Relaxed structures from a DFT study of Co on Sb's site in Sb2S3 (Pnma)

They can include metastable forms and reference structures, such as a clean host or a free molecule. Learned potentials proposed many of the starting structures, and made any amorphous part.

A periodic cell (CoS36Sb23, charge -3, net moment 1 μB), relaxed in HSE06 with forces of up to 0.13 eV/Å left:
60
Lattice="0 0 -11.2231 0 -11.4668 0 -11.522 0 0" pbc="T T T"
Sb -3.529 -10.353 -11.172
S -10.513 -0.796 -10.867
Sb -1.749 -7.031 -10.699
Sb -9.578 -6.995 -10.644
Sb -5.655 -6.959 -10.404
S -2.308 -1.449 -10.207
S -6.052 -1.508 -10.061
S -9.695 -9.243 -9.727
S -1.789 -9.252 -9.616
S -5.713 -9.163 -9.402
Sb -4.068 -2.589 -9.013
Sb -10.972 -2.279 -9.041
S -11.475 -6.308 -8.862
S -7.665 -6.307 -8.8
S -3.777 -6.294 -8.764
Sb -7.92 -2.73 -8.693
Sb -7.605 -8.282 -7.307
Sb -3.781 -8.262 -7.296
S -7.752 -0.686 -7.265
S -3.92 -0.656 -7.29
S -11.357 -0.542 -7.273
Sb -11.458 -8.21 -7.25
S -1.921 -3.532 -6.504
S -9.584 -3.49 -6.356
S -5.786 -3.529 -6.383
S -5.704 -7.261 -5.996
S -1.841 -7.16 -5.991
S -9.555 -7.141 -6.029
Sb -1.985 -1.298 -5.597
Sb -5.755 -1.255 -5.537
Sb -9.614 -1.175 -5.511
S -7.655 -9.962 -4.663
Sb -7.757 -4.58 -4.734
Sb -3.89 -4.587 -4.695
Sb -0.177 -4.585 -4.695
S -11.472 -9.974 -4.552
S -3.726 -10.099 -4.479
S -3.825 -2.279 -3.816
S -0.064 -2.318 -3.759
S -7.662 -2.378 -3.677
Sb -9.518 -8.865 -3.394
Sb -5.696 -9.066 -3.254
Sb -1.853 -8.996 -3.191
S -9.661 -5.215 -3.004
S -5.723 -5.196 -2.956
S -1.975 -5.128 -2.942
S -9.564 -10.813 -1.901
S -5.78 -11.042 -1.826
S -1.627 -10.893 -1.567
Sb -9.688 -3.15 -1.621
Sb -5.826 -3.178 -1.469
Sb -1.954 -3.044 -1.279
S -7.6 -8.061 -1.071
S -3.783 -8.107 -1.044
S -11.468 -8.036 -1.031
S -7.757 -4.207 -0.267
Sb -7.753 -10.361 -0.213
Co -11.263 -10.158 -0.184
S -3.872 -4.297 -0.203
S 0 -4.241 -0.239

A periodic cell (CoS36Sb23, charge -3, net moment 3 μB), relaxed in HSE06 with forces of up to 0.12 eV/Å left:
60
Lattice="0 0 -11.2231 0 -11.4668 0 -11.522 0 0" pbc="T T T"
S -10.578 -0.888 -10.875
Sb -1.733 -7.029 -10.731
Sb -9.58 -6.976 -10.642
Sb -5.659 -6.946 -10.389
S -2.302 -1.462 -10.185
S -6.044 -1.503 -10.062
S -1.729 -9.291 -9.707
S -9.662 -9.199 -9.66
S -5.706 -9.164 -9.423
Sb -4.078 -2.601 -9.002
Sb -10.917 -2.348 -9.009
S -11.491 -6.311 -8.869
S -7.63 -6.289 -8.782
S -3.761 -6.311 -8.767
Sb -7.897 -2.74 -8.669
Sb -7.605 -8.28 -7.304
Sb -3.786 -8.26 -7.276
Sb -11.459 -8.215 -7.256
S -7.738 -0.679 -7.268
S -3.922 -0.655 -7.297
S -11.332 -0.566 -7.289
S -1.918 -3.531 -6.497
S -5.782 -3.526 -6.37
S -9.55 -3.499 -6.343
S -5.692 -7.259 -5.992
S -1.843 -7.161 -5.993
S -9.552 -7.142 -6.049
Sb -1.983 -1.308 -5.584
Sb -5.754 -1.251 -5.544
Sb -9.611 -1.18 -5.514
Sb -7.737 -4.577 -4.722
Sb -3.856 -4.588 -4.667
Sb -0.171 -4.596 -4.677
S -11.481 -9.982 -4.569
S -7.674 -9.965 -4.649
S -3.766 -10.067 -4.522
S -3.81 -2.271 -3.81
S -0.052 -2.312 -3.777
S -7.649 -2.382 -3.653
Sb -9.546 -8.865 -3.389
Sb -5.72 -9.048 -3.267
Sb -1.883 -8.984 -3.231
S -9.655 -5.218 -3.004
S -5.698 -5.198 -2.927
S -1.966 -5.119 -2.933
S -9.605 -10.81 -1.874
S -5.796 -11.023 -1.824
S -1.724 -10.922 -1.669
Sb -9.686 -3.155 -1.618
Sb -5.816 -3.172 -1.466
Sb -1.947 -3 -1.208
S -7.616 -8.058 -1.065
S -3.787 -8.109 -1.076
S -11.444 -7.933 -1.089
S -7.753 -4.201 -0.263
Sb -7.764 -10.345 -0.192
S -11.52 -4.253 -0.231
S -3.851 -4.296 -0.195
Co -11.345 -10.176 -0.135
Sb -3.574 -10.352 -0.009

A periodic cell (CoS36Sb23, charge -4, net moment 2 μB), relaxed in HSE06 with forces of up to 0.10 eV/Å left:
60
Lattice="0 0 -11.2231 0 -11.4668 0 -11.522 0 0" pbc="T T T"
S -10.448 -0.927 -10.857
Sb -1.763 -7.041 -10.759
Sb -9.655 -7.016 -10.725
Sb -5.707 -6.891 -10.317
S -2.269 -1.464 -10.178
S -6.019 -1.491 -10.04
S -9.637 -9.186 -9.645
S -1.826 -9.224 -9.637
S -5.739 -9.13 -9.415
Sb -4.058 -2.588 -8.976
Sb -10.863 -2.414 -9.025
S -11.504 -6.292 -8.897
S -3.816 -6.253 -8.744
S -7.622 -6.23 -8.748
Sb -7.865 -2.76 -8.642
Sb -7.613 -8.251 -7.331
Sb -11.471 -8.2 -7.312
Sb -3.801 -8.243 -7.298
S -7.735 -0.69 -7.26
S -11.325 -0.628 -7.306
S -3.894 -0.648 -7.3
S -1.93 -3.561 -6.49
S -5.76 -3.529 -6.365
S -9.527 -3.515 -6.327
S -9.581 -7.142 -6.051
S -5.702 -7.259 -5.966
S -1.848 -7.163 -6.018
Sb -1.942 -1.32 -5.615
Sb -5.722 -1.27 -5.508
Sb -9.597 -1.189 -5.513
S -7.666 -9.975 -4.678
Sb -7.73 -4.588 -4.672
Sb -3.817 -4.591 -4.677
S -11.498 -10.038 -4.597
Sb -0.115 -4.624 -4.606
S -3.773 -10.073 -4.542
S -3.8 -2.274 -3.805
S -0.055 -2.309 -3.779
S -7.623 -2.358 -3.662
Sb -9.552 -8.922 -3.417
Sb -5.73 -9.063 -3.258
Sb -1.892 -9.055 -3.235
S -9.643 -5.175 -2.966
S -5.701 -5.179 -2.906
S -1.955 -5.113 -2.925
S -9.581 -10.877 -1.939
S -5.785 -11.027 -1.817
S -1.726 -10.953 -1.644
Sb -5.828 -3.139 -1.474
Sb -9.723 -3.016 -1.537
Sb -1.96 -2.943 -1.157
S -7.667 -8.073 -1.114
S -3.786 -8.111 -1.101
S -11.467 -7.972 -1.048
Co -11.297 -10.273 -0.315
S -11.517 -4.247 -0.258
S -7.784 -4.125 -0.251
Sb -7.853 -10.347 -0.205
S -3.857 -4.269 -0.195
Sb -3.567 -10.33 -0.015

A periodic cell (CoS36Sb23, net moment 2 μB), relaxed in HSE06 with forces of up to 0.11 eV/Å left:
60
Lattice="0 0 -11.2231 0 -11.4668 0 -11.522 0 0" pbc="T T T"
Sb -3.679 -10.297 -11.22
Sb -1.814 -6.897 -10.669
Sb -9.635 -6.892 -10.62
Sb -5.734 -6.993 -10.438
S -5.796 -1.478 -10.129
S -9.612 -1.439 -10.129
S -1.983 -1.449 -10.127
S -9.843 -9.235 -9.784
S -1.629 -9.235 -9.812
S -5.767 -9.21 -9.429
Sb -7.71 -2.553 -8.897
Sb -3.876 -2.56 -8.89
Sb -0.031 -2.505 -8.899
S -7.735 -6.359 -8.76
S -3.774 -6.377 -8.767
S -11.505 -6.299 -8.82
S -7.702 -0.578 -7.347
S -3.864 -0.582 -7.348
S -0.021 -0.548 -7.341
Sb -7.679 -8.304 -7.249
Sb -3.828 -8.303 -7.231
Sb -11.512 -8.217 -7.173
S -9.62 -3.451 -6.572
S -5.774 -3.451 -6.579
S -1.923 -3.45 -6.576
S -5.75 -7.321 -5.978
S -9.59 -7.182 -5.935
S -1.907 -7.173 -5.945
Sb -9.613 -1.195 -5.621
Sb -5.785 -1.209 -5.612
Sb -1.952 -1.194 -5.627
Sb -3.834 -4.551 -4.832
Sb -11.521 -4.54 -4.829
Sb -7.688 -4.548 -4.836
S -0.01 -9.983 -4.539
S -7.755 -10.097 -4.445
S -3.783 -10.121 -4.449
S -7.686 -2.306 -3.874
S -3.862 -2.308 -3.872
S -0.014 -2.303 -3.848
Sb -9.632 -8.907 -3.278
Sb -1.911 -8.921 -3.273
Sb -5.763 -9.083 -3.196
S -9.593 -5.159 -3.094
S -5.765 -5.203 -3.105
S -1.933 -5.153 -3.09
S -5.747 -11.01 -1.688
S -9.89 -10.766 -1.556
S -1.638 -10.786 -1.552
Sb -9.579 -3.171 -1.578
Sb -5.757 -3.227 -1.571
Sb -1.928 -3.161 -1.58
S -11.519 -7.689 -1.191
S -7.652 -8.07 -1.008
S -3.852 -8.063 -1
S -7.679 -4.284 -0.312
S -3.826 -4.279 -0.313
S -11.515 -4.192 -0.307
Co -11.502 -9.791 -0.18
Sb -7.804 -10.298 0

A periodic cell (CoS36Sb23, net moment 4 μB), relaxed in HSE06 with forces of up to 0.10 eV/Å left:
60
Lattice="0 0 -11.2231 0 -11.4668 0 -11.522 0 0" pbc="T T T"
Sb -3.716 -10.309 -11.214
Sb -9.626 -7.039 -10.504
Sb -5.738 -7.006 -10.544
Sb -1.889 -6.909 -10.542
S -5.79 -1.47 -10.129
S -9.612 -1.423 -10.137
S -1.964 -1.435 -10.134
S -9.782 -9.317 -9.674
S -1.754 -9.215 -9.705
S -5.753 -9.151 -9.416
Sb -7.709 -2.535 -8.89
Sb -3.865 -2.534 -8.879
Sb -0.022 -2.495 -8.911
S -11.495 -6.311 -8.814
S -7.828 -6.325 -8.819
S -3.76 -6.301 -8.777
Sb -7.701 -8.295 -7.255
Sb -3.826 -8.264 -7.268
S -7.698 -0.565 -7.341
S -3.851 -0.557 -7.34
S -0.014 -0.544 -7.337
Sb -11.519 -8.236 -7.149
S -9.613 -3.439 -6.572
S -5.763 -3.431 -6.585
S -1.923 -3.44 -6.574
S -5.782 -7.209 -6.07
S -9.605 -7.18 -5.941
S -1.89 -7.16 -5.934
Sb -9.611 -1.192 -5.617
Sb -5.782 -1.198 -5.599
Sb -1.94 -1.193 -5.622
Sb -11.519 -4.538 -4.829
Sb -7.689 -4.545 -4.845
Sb -3.825 -4.545 -4.834
S -7.701 -10.048 -4.547
S -3.777 -10.001 -4.498
S -0.002 -10.01 -4.501
S -7.676 -2.303 -3.878
S -3.862 -2.305 -3.868
S -0.006 -2.3 -3.848
Sb -9.599 -8.957 -3.25
Sb -5.764 -9.037 -3.253
Sb -1.866 -8.982 -3.189
S -9.587 -5.158 -3.107
S -5.76 -5.207 -3.111
S -1.927 -5.157 -3.099
S -5.76 -10.976 -1.745
S -1.751 -10.854 -1.57
S -9.748 -10.841 -1.608
Sb -9.585 -3.173 -1.583
Sb -5.76 -3.243 -1.568
Sb -1.919 -3.167 -1.577
S -11.518 -7.771 -1.22
S -7.648 -8.074 -0.968
S -3.885 -8.062 -0.997
S -7.694 -4.299 -0.316
S -3.821 -4.281 -0.315
S -11.506 -4.202 -0.312
Co -11.508 -9.84 -0.162
Sb -7.793 -10.354 -0.026

A periodic cell (CoS36Sb23, charge -4), relaxed in HSE06 with forces of up to 0.11 eV/Å left:
60
Lattice="0 0 -11.2231 0 -11.4668 0 -11.522 0 0" pbc="T T T"
S -10.613 -0.715 -10.917
Sb -9.548 -6.921 -10.766
Sb -1.751 -7.084 -10.696
Sb -5.607 -7.131 -10.437
S -2.311 -1.451 -10.154
S -9.808 -9.298 -10.111
S -6.03 -1.492 -10.024
S -1.462 -9.447 -9.931
S -5.833 -9.343 -9.525
Sb -4.06 -2.603 -8.969
Sb -11.016 -2.172 -9.045
S -11.315 -6.423 -8.921
S -7.827 -6.441 -8.886
S -3.675 -6.504 -8.806
Sb -7.93 -2.695 -8.699
Sb -10.965 -8.351 -7.338
S -11.313 -0.451 -7.278
Sb -8.046 -8.297 -7.238
S -7.732 -0.664 -7.248
S -3.918 -0.692 -7.224
Sb -3.764 -8.179 -6.898
S -1.883 -3.521 -6.483
S -9.613 -3.451 -6.347
S -5.806 -3.539 -6.342
S -1.94 -7.092 -5.754
S -9.572 -6.934 -5.834
S -5.519 -7.002 -5.742
Sb -9.592 -1.12 -5.564
Sb -2.065 -1.33 -5.465
Sb -5.708 -1.274 -5.436
Sb -4.032 -4.773 -4.766
Sb -7.849 -4.553 -4.696
Sb -0.286 -4.572 -4.683
S -11.45 -9.888 -4.594
S -3.736 -10.122 -4.531
S -7.716 -9.97 -4.547
S -3.824 -2.274 -3.811
S -0.077 -2.333 -3.691
S -7.658 -2.356 -3.628
Sb -1.853 -8.862 -3.383
Sb -5.71 -9.039 -3.27
Sb -9.559 -8.771 -3.309
S -9.649 -5.2 -2.943
S -5.751 -5.212 -2.924
S -1.995 -5.148 -2.894
S -5.706 -11.057 -1.866
S -9.742 -10.715 -1.822
S -1.583 -10.871 -1.701
Sb -9.674 -3.134 -1.614
Sb -5.79 -3.191 -1.444
Sb -1.943 -3.097 -1.323
S -7.518 -8.113 -1.163
S -0.008 -8.01 -1.231
S -3.768 -8.093 -0.993
Co -11.355 -10.062 -0.324
Sb -7.651 -10.359 -0.157
S -3.86 -4.315 -0.162
S -11.507 -4.211 -0.213
S -7.718 -4.185 -0.234
Sb -3.468 -10.444 -0.066

A periodic cell (CoS36Sb23, charge -1, net moment 1 μB), relaxed in HSE06:
60
Lattice="0 0 -11.2231 0 -11.4668 0 -11.522 0 0" pbc="T T T"
Sb -7.886 -10.294 -11.219
Sb -3.65 -10.293 -11.22
Sb -9.694 -6.921 -10.72
Sb -1.82 -6.923 -10.708
Sb -5.752 -6.956 -10.355
S -5.788 -1.485 -10.114
S -1.977 -1.462 -10.118
S -9.606 -1.446 -10.123
S -9.848 -9.216 -9.799
S -1.655 -9.212 -9.798
S -5.769 -9.184 -9.397
S -11.509 -6.276 -8.855
Sb -7.705 -2.563 -8.892
Sb -3.872 -2.573 -8.884
Sb -0.025 -2.518 -8.889
S -7.69 -6.3 -8.739
S -3.816 -6.318 -8.739
Sb -7.657 -8.251 -7.258
S -7.699 -0.582 -7.35
S -3.858 -0.585 -7.349
S -0.014 -0.553 -7.347
Sb -3.834 -8.267 -7.243
Sb -11.504 -8.175 -7.22
S -9.618 -3.447 -6.568
S -5.77 -3.443 -6.58
S -1.913 -3.447 -6.573
S -1.894 -7.153 -5.965
S -9.596 -7.149 -5.955
S -5.739 -7.326 -5.925
Sb -9.612 -1.185 -5.621
Sb -5.783 -1.2 -5.609
Sb -1.953 -1.187 -5.623
Sb -7.685 -4.554 -4.836
Sb -3.83 -4.552 -4.831
Sb -11.517 -4.547 -4.832
S -7.75 -10.124 -4.458
S -3.776 -10.124 -4.473
S -0.011 -10.037 -4.539
S -7.684 -2.303 -3.882
S -3.853 -2.298 -3.884
S -0.007 -2.304 -3.848
Sb -5.768 -9.119 -3.179
Sb -9.632 -8.996 -3.242
Sb -1.911 -9.005 -3.243
S -5.757 -5.177 -3.103
S -9.584 -5.148 -3.09
S -1.934 -5.146 -3.088
S -5.74 -11.034 -1.686
S -9.878 -10.828 -1.55
Sb -5.751 -3.189 -1.571
Sb -9.573 -3.149 -1.586
Sb -1.924 -3.147 -1.581
S -1.657 -10.83 -1.541
S -11.513 -7.666 -1.172
S -7.672 -8.087 -1.034
S -3.846 -8.077 -1.019
S -7.664 -4.26 -0.326
S -3.83 -4.257 -0.323
S -11.506 -4.172 -0.318
Co -11.52 -9.879 -0.152

A periodic cell (CoS36Sb23, charge -1, net moment 3 μB), relaxed in HSE06:
60
Lattice="0 0 -11.2231 0 -11.4668 0 -11.522 0 0" pbc="T T T"
Sb -9.678 -6.941 -10.676
Sb -1.847 -6.939 -10.663
Sb -5.757 -6.91 -10.335
S -5.789 -1.476 -10.116
S -1.963 -1.455 -10.124
S -9.619 -1.438 -10.129
S -9.753 -9.203 -9.697
S -1.755 -9.194 -9.695
S -5.766 -9.147 -9.394
Sb -3.866 -2.558 -8.886
Sb -7.712 -2.549 -8.893
Sb -0.024 -2.521 -8.896
S -11.509 -6.269 -8.842
S -7.677 -6.267 -8.72
S -3.83 -6.285 -8.726
S -7.705 -0.574 -7.348
S -3.852 -0.578 -7.347
S -0.015 -0.556 -7.346
Sb -3.821 -8.259 -7.242
Sb -11.504 -8.183 -7.226
Sb -7.667 -8.241 -7.248
S -9.619 -3.449 -6.57
S -5.771 -3.44 -6.589
S -1.913 -3.447 -6.574
S -1.884 -7.156 -5.96
S -5.736 -7.299 -5.932
S -9.607 -7.155 -5.945
Sb -9.621 -1.189 -5.621
Sb -5.784 -1.201 -5.611
Sb -1.946 -1.19 -5.621
Sb -7.686 -4.561 -4.837
Sb -3.826 -4.56 -4.831
Sb -11.516 -4.543 -4.833
S -7.734 -10.094 -4.511
S -3.798 -10.094 -4.516
S -0.014 -10.069 -4.549
S -7.682 -2.308 -3.884
S -3.855 -2.305 -3.886
S -0.006 -2.303 -3.849
Sb -9.624 -9.028 -3.259
Sb -1.922 -9.031 -3.254
Sb -5.773 -9.081 -3.211
S -9.584 -5.155 -3.093
S -5.756 -5.183 -3.105
S -1.932 -5.152 -3.092
S -5.748 -11.013 -1.718
S -9.774 -10.9 -1.603
S -1.757 -10.896 -1.595
Sb -9.578 -3.152 -1.591
Sb -5.751 -3.2 -1.568
Sb -1.919 -3.149 -1.587
S -11.517 -7.731 -1.119
S -7.686 -8.087 -1.046
S -3.836 -8.075 -1.032
S -7.67 -4.259 -0.324
S -3.823 -4.256 -0.323
S -11.506 -4.181 -0.324
Co -11.494 -9.877 -0.154
Sb -7.831 -10.297 -0.017
Sb -3.69 -10.292 -0.015

A periodic cell (CoS36Sb23, charge +1, net moment 3 μB), relaxed in HSE06:
60
Lattice="0 0 -11.2231 0 -11.4668 0 -11.522 0 0" pbc="T T T"
Sb -7.818 -10.311 -11.221
Sb -3.708 -10.304 -11.22
Sb -1.882 -6.898 -10.557
Sb -5.762 -7.013 -10.533
Sb -9.653 -6.917 -10.547
S -5.783 -1.472 -10.143
S -9.601 -1.409 -10.134
S -1.966 -1.429 -10.135
S -9.874 -9.264 -9.8
S -1.643 -9.249 -9.803
S -5.78 -9.187 -9.447
Sb -7.701 -2.53 -8.902
Sb -3.861 -2.54 -8.898
Sb -0.016 -2.487 -8.913
S -7.819 -6.362 -8.795
S -3.738 -6.385 -8.775
S -11.516 -6.299 -8.774
Sb -7.719 -8.323 -7.254
S -7.687 -0.57 -7.337
S -3.853 -0.572 -7.341
S -0.006 -0.542 -7.33
Sb -3.829 -8.334 -7.234
Sb -11.517 -8.251 -7.142
S -1.917 -3.452 -6.575
S -9.603 -3.45 -6.568
S -5.76 -3.446 -6.57
S -5.778 -7.291 -6.063
S -9.597 -7.202 -5.915
S -1.923 -7.211 -5.918
Sb -9.604 -1.204 -5.621
Sb -5.769 -1.209 -5.604
Sb -1.939 -1.207 -5.626
Sb -7.684 -4.551 -4.836
Sb -3.82 -4.551 -4.834
Sb -11.513 -4.538 -4.824
S -7.732 -10.067 -4.452
S -0.003 -10.004 -4.542
S -3.767 -10.058 -4.443
S -7.661 -2.318 -3.859
S -3.86 -2.315 -3.864
S -0.003 -2.302 -3.852
Sb -9.634 -8.915 -3.28
Sb -1.868 -8.915 -3.278
Sb -5.761 -9.051 -3.194
S -9.59 -5.158 -3.097
S -5.751 -5.232 -3.106
S -1.919 -5.159 -3.095
S -5.754 -10.987 -1.711
S -9.883 -10.77 -1.557
S -1.651 -10.764 -1.551
Sb -5.75 -3.269 -1.574
Sb -9.581 -3.168 -1.584
Sb -1.915 -3.174 -1.573
S -11.515 -7.69 -1.235
S -7.674 -8.045 -0.996
S -3.857 -8.041 -0.991
S -7.694 -4.297 -0.311
S -3.794 -4.299 -0.303
S -11.497 -4.19 -0.293
Co 0 -9.756 -0.21

A periodic cell (CoS36Sb23, charge +1, net moment 5 μB), relaxed in HSE06 with forces of up to 0.12 eV/Å left:
60
Lattice="0 0 -11.2231 0 -11.4668 0 -11.522 0 0" pbc="T T T"
Sb -7.803 -10.318 -11.221
Sb -5.767 -7.001 -10.567
Sb -9.627 -6.964 -10.493
Sb -1.911 -6.959 -10.494
S -5.776 -1.46 -10.147
S -9.599 -1.403 -10.142
S -1.96 -1.424 -10.134
S -9.79 -9.262 -9.681
S -1.744 -9.257 -9.684
S -5.771 -9.156 -9.448
Sb -7.699 -2.514 -8.904
Sb -3.857 -2.53 -8.895
Sb -0.011 -2.483 -8.917
S -7.812 -6.32 -8.814
S -3.727 -6.332 -8.796
S -0.008 -6.298 -8.795
Sb -7.706 -8.299 -7.254
S -7.684 -0.554 -7.339
S -3.847 -0.562 -7.335
S -0.005 -0.542 -7.329
Sb -11.519 -8.257 -7.152
Sb -3.825 -8.31 -7.247
S -9.598 -3.449 -6.575
S -5.76 -3.438 -6.576
S -1.913 -3.448 -6.58
S -5.764 -7.214 -6.099
S -9.61 -7.182 -5.95
S -1.914 -7.2 -5.937
Sb -9.603 -1.208 -5.621
Sb -5.767 -1.201 -5.609
Sb -1.931 -1.21 -5.619
Sb -11.511 -4.551 -4.826
Sb -7.682 -4.551 -4.84
Sb -3.818 -4.549 -4.838
S -7.738 -9.992 -4.492
S -3.805 -10.009 -4.489
S -0.007 -10.018 -4.518
S -11.52 -2.306 -3.858
S -7.659 -2.317 -3.86
S -3.857 -2.31 -3.868
Sb -9.649 -8.965 -3.228
Sb -5.764 -9.019 -3.197
Sb -1.89 -8.976 -3.233
S -9.588 -5.169 -3.102
S -5.751 -5.229 -3.107
S -1.917 -5.163 -3.1
S -5.769 -10.974 -1.722
S -9.763 -10.836 -1.598
S -1.767 -10.845 -1.591
Sb -5.743 -3.269 -1.571
Sb -9.581 -3.178 -1.592
Sb -1.909 -3.177 -1.579
S -0.001 -7.732 -1.262
S -3.869 -8.056 -0.999
S -7.665 -8.05 -0.994
S -7.684 -4.29 -0.309
S -3.788 -4.304 -0.305
S -11.498 -4.192 -0.302
Co -0.005 -9.802 -0.185
Sb -3.728 -10.323 -0.001

A periodic cell (CoS36Sb23, charge +4), relaxed in HSE06:
60
Lattice="0 0 -11.2231 0 -11.4668 0 -11.522 0 0" pbc="T T T"
Sb -8.801 -10.278 -11.16
Sb -10.556 -7.104 -10.594
Sb -6.688 -7.123 -10.488
Sb -2.79 -6.987 -10.326
S -4.827 -1.033 -10.25
S -1.006 -0.909 -10.312
S -8.773 -1.54 -10.17
S -10.832 -9.457 -9.757
S -2.666 -9.447 -9.826
S -6.396 -9.434 -9.592
Sb -2.889 -1.983 -9.051
Sb -10.755 -2.272 -8.926
S -8.578 -6.623 -8.778
S -4.633 -6.505 -8.696
S -0.917 -6.522 -8.734
Sb -6.975 -2.438 -8.662
S -6.956 -0.377 -7.286
S -2.917 -0.261 -7.259
Sb -8.55 -8.539 -7.183
S -10.541 -0.342 -7.25
Sb -4.646 -8.491 -7.121
Sb -0.86 -8.493 -7.045
S -8.723 -3.338 -7.008
S -4.83 -3.441 -6.732
S -1.079 -3.429 -6.709
S -6.634 -7.532 -5.935
S -10.409 -7.442 -5.933
S -2.746 -7.331 -5.898
Sb -8.715 -1.204 -5.674
Sb -4.825 -1.226 -5.607
Sb -1.029 -1.187 -5.645
Sb -2.924 -4.338 -5.112
Sb -6.793 -4.515 -4.801
Sb -10.583 -4.478 -4.744
S -8.627 -10.487 -4.45
S -4.586 -10.026 -4.396
S -0.959 -9.969 -4.405
S -6.958 -2.151 -4.022
S -10.436 -2.105 -3.995
S -2.986 -2.14 -3.925
S -4.972 -5.084 -3.201
S -0.925 -5.017 -3.18
Sb -6.575 -9.24 -3.126
Sb -2.801 -8.804 -3.127
S -8.722 -5.128 -3.066
Sb -10.632 -9.096 -3.012
Sb -4.92 -3.084 -1.688
S -6.408 -11.165 -1.573
Sb -1.004 -3.012 -1.644
S -2.617 -10.818 -1.49
Sb -8.697 -3.125 -1.488
S -10.853 -10.993 -1.412
S -4.863 -8.056 -1.253
S -0.795 -8.197 -1.099
S -8.558 -8.044 -1.011
S -2.945 -3.998 -0.434
S -10.709 -4.068 -0.252
S -6.742 -4.123 -0.285
Sb -4.642 -10.211 -0.083
Co -0.979 -10.143 -0.036

A periodic cell (CoS36Sb23, charge +5, net moment 1 μB), relaxed in DD-RSH-CAM:
60
Lattice="0 0 -11.2231 0 -11.4668 0 -11.522 0 0" pbc="T T T"
Sb -4.22 -10.257 -11.146
S -1.323 -10.761 -11.042
Sb -1.618 -6.99 -10.716
Sb -9.333 -7.042 -10.375
Sb -5.541 -6.907 -10.44
S -1.774 -1.135 -10.347
S -5.936 -1.538 -10.171
S -9.698 -1.398 -10.207
S -1.847 -9.337 -9.569
S -5.758 -9.2 -9.506
S -9.57 -9.262 -9.309
Sb -7.854 -2.612 -8.999
S -11.432 -6.329 -8.816
Sb 0.001 -2.395 -8.843
S -7.532 -6.364 -8.668
S -3.697 -6.379 -8.739
Sb -4.142 -2.501 -8.694
Sb -11.307 -8.4 -7.438
S -7.801 -0.556 -7.439
S -3.968 -0.443 -7.365
S -0.114 -0.439 -7.342
Sb -3.871 -8.281 -7.165
Sb -7.58 -8.404 -7.064
S -5.749 -3.416 -6.935
S -9.798 -3.368 -6.752
S -2.043 -3.404 -6.588
S -9.542 -7.341 -5.981
S -5.715 -7.21 -5.862
S -1.948 -7.171 -5.912
Sb -5.949 -1.241 -5.771
Sb -9.691 -1.159 -5.703
Sb -2.03 -1.173 -5.535
Sb -0.076 -4.465 -5.02
Sb -3.868 -4.519 -4.898
Sb -7.771 -4.632 -4.694
S -7.58 -10.036 -4.602
S -0.072 -10.098 -4.452
S -3.742 -10.015 -4.403
S -7.716 -2.278 -4.017
S -0.085 -2.27 -3.92
S -4.037 -2.248 -3.916
Sb -1.857 -8.529 -3.777
Sb -9.571 -8.999 -3.376
Sb -5.704 -8.846 -3.341
S -9.676 -5.181 -3.161
S -2.034 -5.17 -3.227
S -5.898 -5.224 -3.095
S -5.812 -10.947 -1.852
S -9.531 -11.025 -1.85
Sb -2.085 -3.226 -1.708
Sb -5.896 -3.263 -1.521
Sb -9.749 -3.224 -1.53
S -3.8 -8.12 -1.009
S -7.693 -8.062 -0.949
S -11.198 -7.82 -0.935
S -3.932 -4.294 -0.364
S -0.196 -4.262 -0.382
Sb -7.669 -10.438 -0.251
S -7.867 -4.364 -0.269
Co -10.695 -9.966 -0.075

A periodic cell (CoS36Sb23, charge +4), relaxed in DD-RSH-CAM:
60
Lattice="0 0 -11.2231 0 -11.4668 0 -11.522 0 0" pbc="T T T"
S -8.365 -4.73 -11.184
Sb -4.277 -10.53 -11.139
Sb -1.487 -6.807 -10.808
Sb -5.388 -6.989 -10.559
Sb -9.16 -6.947 -10.397
S -1.452 -9.389 -10.311
S -5.815 -1.384 -10.231
S -2.073 -1.43 -10.188
S -9.777 -1.34 -10.077
S -9.588 -9.264 -9.528
S -5.642 -9.24 -9.456
Sb -3.968 -2.523 -8.978
S -11.33 -6.295 -8.921
Sb -0.169 -2.469 -8.917
S -3.455 -6.532 -8.848
Sb -7.869 -2.414 -8.815
S -7.539 -6.442 -8.613
S -3.978 -0.553 -7.386
Sb -3.764 -8.403 -7.263
Sb -11.42 -8.293 -7.335
S -7.742 -0.465 -7.315
S -0.211 -0.507 -7.312
Sb -7.616 -8.465 -7.09
S -9.665 -3.362 -6.693
S -5.858 -3.448 -6.554
S -2.16 -3.436 -6.49
S -9.613 -7.304 -5.998
S -5.635 -7.31 -6.033
S -1.827 -7.192 -5.949
Sb -2.064 -1.117 -5.748
Sb -5.956 -1.166 -5.64
Sb -9.738 -1.224 -5.495
Sb -7.817 -4.538 -4.996
Sb -3.963 -4.586 -4.859
Sb -0.145 -4.529 -4.813
S -7.638 -10.019 -4.53
S -0.009 -10.024 -4.418
S -3.636 -9.96 -4.289
S -7.832 -2.329 -3.929
S -0.036 -2.282 -3.86
Sb -1.781 -8.486 -3.651
S -4.169 -2.444 -3.597
Sb -9.52 -8.882 -3.379
Sb -5.628 -8.854 -3.184
S -5.982 -5.383 -3.174
S -9.745 -5.281 -3.193
S -1.971 -5.113 -3.109
S -5.908 -10.956 -1.795
Sb -5.742 -3.37 -1.829
S -9.676 -10.738 -1.605
Sb -9.769 -3.432 -1.565
Sb -2.031 -3.09 -1.555
S -1.343 -10.188 -0.988
S -3.914 -8.215 -1.011
S -7.562 -8.027 -0.858
S -10.897 -7.649 -0.872
S -3.882 -4.282 -0.391
S -0.222 -4.217 -0.255
Sb -7.794 -10.366 -0.009
Co -10.977 -9.723 -0.046
